Task: estimate the optB88-vdW result for In2Ga2P3As (#160) (uniaxially strained by +1.5% along [0001]) (remark: doubtful: the gap is so narrow that the bands may be crossed or inverted).
Answer: computed electronic band gap 0.11 eV

Q: What does DFT-r2SCAN give for Ga6AlN7 (#12) (+1% (100) biaxial strain)?
A: The computed electronic band gap is 1.39 eV.

Q: What does DFT-r2SCAN give for 1T-HfS2 (P-3m1) (-1% biaxial strain in the (0001) plane)?
A: The computed electronic band gap is 0.89 eV.
In the lab, unstrained HfS2 (P-3m1) shows a band gap of 2.02 eV (300 K, transmittance and thermoreflectance).

Task: estimate the DFT-PBEsol result for Hf3Ti5N8 (#10) (+1% (001) biaxial strain).
Answer: computed electronic band gap 0.00 eV

Task: estimate the DFT (LDA) result for Ga3AlP3As (#8) ((001)-plane biaxial strain: +3%, cell clamped out of plane).
Answer: computed electronic band gap 1.00 eV

Task: estimate the PBE+D4 result for Li2CSe3 (C2/m).
Answer: computed electronic band gap 0.17 eV

Task: estimate the AM05 result for TiWAs2 (Imm2) (+0.5% biaxial strain in the (010) plane).
Answer: computed electronic band gap 0.00 eV

Task: estimate the rSCAN result for KNbO2S (#99) (+3% (001) biaxial strain).
Answer: computed electronic band gap 2.03 eV

Q: What does DFT (LDA) give for ScTiN2 (P4/mmm) (at 15 GPa)?
A: The computed electronic band gap is 0.00 eV.

Task: estimate the DFT-PBEsol result for MgTiGeO5 (#38) (+4.5% (100) biaxial strain).
Answer: computed electronic band gap 2.25 eV

Task: estimate the GLLB-SC result for Y2Al3BN6 (#156) (cell parameters taken from Sc2Al3BN6).
Answer: computed electronic band gap 3.02 eV

Q: What does DFT-PBEsol give for HfTi3Si4 (#6) (-1.5% (001) biaxial strain)?
A: The computed electronic band gap is 0.00 eV.